Formula & Space group & Case & Functional & Result & experiment \\
\hline
TaMoS2Se2 & P3m1 & -1.5% biaxial strain in the (0001) plane & rev-vdW-DF2 & volume per atom 20 Å^3/atom & - \\
tin (Sn) & Pm3̄m & - & PET-OMAD-S (machine-learned potential) & volume per atom 28 Å^3/atom & Sn (I41/amd): volume 27.06 Å³/atom (298 K, diffraction) \\
cubic perovskite barium zirconate & - & -3% biaxial strain in the (001) plane & RPBE & total energy per atom referenced to zero strain 29.17 meV atom⁻¹; avg. in-plane stress (+ = tension) -10.60 GPa & - \\
ZnSiN2 & P3m1 & +1% uniaxial strain along [0001] & DFT-PBE & lattice parameter a 3.071 Å; unit-cell edge length c 5.318 Å; volumetric mass density 4.646 g/cc; average nearest-neighbor distance 1.798 Å; minimum distance from Si to its nearest neighbors 1.667 Å; longest Si–neighbour distance in the first coordination sphere 1.667 Å & - \\